Simulation summary

Formula, Symmetry, Case, measured, Theory, Theoretical band gap [eV]
tetragonal PtCd2Zn, P4/mmm, "+2% uniaxial deformation along [001], cell otherwise fixed", -, PBEsol, 0.00
rock-salt NdS, -, "+2.4% uniaxial deformation along [001], cell otherwise fixed", "unstrained NdS (NaCl type, Fm-3m): band gap 0 eV (a metal, no gap)", HSE06, 0.00
zincite (ZnO), -, -, "band gap 3.37 eV (wurtzite, bulk)", PBE+D3, 0.96
cubic Li2S, Fm-3m, at 4 GPa, -, GW (G₀W₀@PBE), 4.97
h-WO3, P6/mmm, -, "WO3 (P6/mmm): band gap 2.81 eV (nanostructure, UV-vis diffuse reflectance)", LAK, 1.15
hexagonal GeO2, P6_322, -, GeO2 (amorphous): optical gap 5.63 eV, HSE06@PBE, 4.95
Ru4Ir3, P3m1, "+1.5% uniaxial strain along [11-20], other dimensions held", -, PBEsol, 0.00
rhombohedral HfSTe, R3m, -, -, r²SCAN, 0.47
rhombohedral MgZnO2, R3m, -, "Mg0.5Zn0.5O (alloy): band gap 4.5 eV (film, metastable solid solution)", GW (G₀W₀@PBE), 3.37
tetragonal ZrS2, P4_2/nmc, -, "ZrS2 (1T, P-3m1): band gap 1.68 eV", GLLB-SC, 1.76
orthorhombic AlB7N8, Cmm2, -, -, GFN1-xTB (tight binding), 2.31
monoclinic BaCaZr2O6, Pm, -, -, LDA, 3.02
rhombohedral SnGe3, R3m, "+1% equibiaxial strain in (0001), other strain components zero", -, PBEsol, 0.00
W4SSe6Te, Cm, -0.75% biaxial strain in the (100) plane, -, r2SCAN+D3(BJ), 1.02
cubic PbZrO3, Pm-3m, -, -, r²SCAN, 2.85
3C-SiC, F-43m, +1.5% biaxial strain in the (001) plane, "unstrained SiC (3C, F-43m): band gap 2.2 eV (298 K)", r²SCAN, 1.50
orthorhombic GeHf2O6, C222, at 0.5 GPa, -, HSE06@PBE, 6.11
orthorhombic TaWTi2Si4, Pmm2, "+2% equibiaxial strain in (100), other strain components zero", -, PBE, 0.00
monoclinic Hg5ZnSSe5, Pm, -, -, PBEsol, 0.00
zinc-blende BN, -, -, "band gap 6.4 eV (zincblende, 300 K)", HSE06@PBE, 5.87
tetragonal ZrTaC2, P4/mmm, sheared by +6.75% between the [001] and [110] axes, -, r²SCAN, 0.00
monoclinic CoNi3Si2, P2_1/m, -, -, PBE, 0.00
trigonal BAs, P3m1, -, "BAs (cubic (zinc blende), F-43m): band gap 1.82 eV (single crystal, 300 K, UV-visible absorption)", HSE06, 0.90
WNbTe4, -, free-standing 2D crystal, -, RPBE, 0.00
rhombohedral WSSe, R3m, -, "WSSe (R3m): optical gap 1.84 eV (film, 1 layer, photoluminescence band centre)", PBE0@PBE, 1.91
hexagonal WMoSe4, P-6m2, biaxially strained by -1% in the (0001) plane, "Mo0.5W0.5Se2 (monolayer, P63/mmc): optical gap 1.63 eV (monolayer, 12 K, photoluminescence)", PBEsol, 0.88
orthorhombic GeZrO3, Amm2, -, -, HSE06@PBE, 3.57
MoSSe, P3m1, -, "MoSSe (P3m1): optical gap 1.68 eV (film, 1 layer, photoluminescence)", r²SCAN, 0.40
rhombohedral Ga2SbBi, R3m, -, -, HSE06, 0.00
rhombohedral GaAs, R-3m, -, "GaAs (zincblende, F-43m): band gap 1.4 eV", LAK, 0.77
post-perovskite CaIrO3, -, at 4 GPa, "CaIrO3 (post-perovskite, Cmcm) at ambient pressure: band gap 0.34 eV (resistivity)", PBEsol, 0.00
NbWS4, P-6m2, -, -, PBE, 0.00